Calculated properties

According to r2SCAN shifted to the HSE06 gap + spin-orbit coupling, orthorhombic Na3Ba2SrBiSb2 [Amm2, no. 38] has a RI at 589 nm (along a) of 3.50, a n (E ∥ b, λ = 589 nm) of 4.15 and an index of refraction along c at a wavelength of 589 nm of 4.03.

According to r2SCAN+U, tetragonal Sr4CuRu3O12 [I4/mmm, no. 139] has an atomic volume of 12.2 Å^3/atom.

According to r2SCAN+rVV10, the 121Sb Mössbauer resonance in monoclinic RbSb2 [C2/m, no. 12] has a ⟨δ⟩ relative to InSb of -1.16 mm/s.

At the r2SCAN+rVV10 level, K2TlCuCl6 [I4/m] shows a net magnetization of 0.004 T and a spin polarization at EF of -57 %.

At the r2SCAN+rVV10 level, C5H16Cl2MgO9P2 [P-1] shows a Bader volume averaged over Mg sites of 4.7 Å³, a Bader volume averaged over H sites of 4.9 Å³, a Bader volume averaged over C sites of 9.1 Å³, a Bader volume averaged over P sites of 3.4 Å³, a Bader volume averaged over O sites of 16.4 Å³ and a Bader volume averaged over Cl sites of 29.0 Å³.

Measurements on C10H14CoN8O2 (P-1) find a volume of 10.48 Å³/atom (150 K, diffraction). At the r2SCAN+rVV10 level, triclinic C10H14CoN8O2 [P-1, no. 2] shows an atomic volume of 9.6 Å^3/atom.

At the DFT-HSE06 level, TbZn2PN4 [I-42m] (remark: 4f levels left out) shows a computed bandgap of 3.79 eV.

According to DFT-r2SCAN, monoclinic Tl2PbRh2O6 [C2/m, no. 12] has a computed bandgap of 0.78 eV.

According to r2SCAN + spin-orbit coupling, monoclinic K2B2S7 [C2/c, no. 15] has a valence-band spin-splitting energy of 0.00 meV, a valence-band linear Rashba/Dresselhaus spin-splitting coefficient of 0.00 eV Å, a spin splitting of the conduction band of 0.00 meV and a conduction-band spin-splitting coefficient α of 0.00 eV Å.

At the DFT-r2SCAN level, K4(H3PO4)(HSO4)2(SO4) [P1] shows a Vzz(P) of -3.85 ×10²¹ V/m² and an asymmetry parameter of the electric field gradient at P of 0.51.

According to DFT-r2SCAN, YTi2Ge2 [I4/mmm] has an atomic volume of 19.3 Å^3/atom.

At the DFT-r2SCAN level, orthorhombic YNi5Al [Pnma, no. 62] shows a Vzz(Y) of 2.68 ×10²¹ V/m², an asymmetry parameter of the electric field gradient at Y of 0.32, a Vzz(Al) of 0.98 ×10²¹ V/m², an asymmetry parameter of the electric field gradient at Al of 0.39, a magnitude of CQ(Al) of 3.47 MHz and a highest ν_NQR(Al) of 1.01 MHz.

At the r2SCAN+rVV10 level, La2AuInTe5 [Cmc21] shows a me* along a of 0.22 mₑ, an effective electron mass in the b direction of 0.30 mₑ and an electron effective mass me* along the c direction of 0.40 mₑ.

At the DFT-r2SCAN level, orthorhombic La4O4Se3 [Amm2, no. 38] shows a conduction-band density-of-states effective mass of 0.79 mₑ, a CB effective density of states at room temperature of 1.8e+19 per cm³, an E_CB2 − E_CB1 of 1.06 eV, an effective hole mass of 0.46 mₑ, a mh* (DOS) of 3.8 mₑ and an effective density of states in the valence band at room temperature of 1.8e+20 per cm³.

At the r2SCAN+rVV10 shifted to the HSE06 gap level, tetragonal Fr2PbCl4 [I4/mmm, no. 139] shows an ordinary refractive index at 589 nm of 1.89 and an index of refraction along c at a wavelength of 589 nm of 1.83.

According to DFT-HSE06, monoclinic KLa5V2O13 [C2/m, no. 12] has a computed bandgap of 4.41 eV.